DFT results

Crystal  Space group  Case  Method  V/N [Å³ per atom]  observed
GeS (germanium monosulfide)  P3m1, no. 156  -  optB86b-vdW  23.3  GeS (Pnma): volume 20.48 Å³/atom (diffraction)
ScBiSbInO6  R3, no. 146  at p = 2 GPa  r2SCAN+D3(BJ)  14.0  -
HgCd4Se5  R3m, no. 160  -  AM05  29.3  -
Nb2AlN  R-3m, no. 166  -  hybrid DFT (HSE06)  14.0  -
Pd2AlGa  P4/mmm, no. 123  -  DFT (PBEsol)  14.2  -
Ag2Ga2STe3  C2, no. 5  at p = 1.5 GPa  HISS+SOC  27.2  -
TiSiC2  P-4m2, no. 115  at p = 15 GPa  PET-OMat-S (machine-learned potential)  11.1  -
BaCaAu2Ag2  P-3m1, no. 164  at p = 8 GPa  MS-B86bl  22.8  -